{"formula": "Zr2SnPtS8", "sg": "C2/m", "xc": "r2SCAN+D3(BJ)", "mh* (harmonic average over directions) [m₀]": 0.721}
{"formula": "TiZr₃N₄", "sg": "P4/mmm", "case": "neutral vacancy on the Zr sublattice (site 2 of 2), referenced to the elemental phases, 32 atoms per supercell, biaxial ε∥ = +0.75% in (001)", "xc": "PET-MAD-S 1.6 (machine-learned potential)", "E_f [eV]": 3.33}
{"formula": "Ta₂O₅", "sg": "Cmmm", "case": "(010) slab, 19.7 Å thick film", "xc": "r2SCAN", "theoretical minimum direct band gap [eV]": 2.293, "experiment": "bulk Ta2O5 (Amm2): band gap = 4.0 eV (powder, diffuse reflectance)"}
{"formula": "In₂SeS", "sg": "Pmn2₁", "case": "(100) slab, 6.1 Å thick film", "xc": "PET-OMat-S (machine-learned potential)", "surface energy per unit area [J/m^2]": 0.49}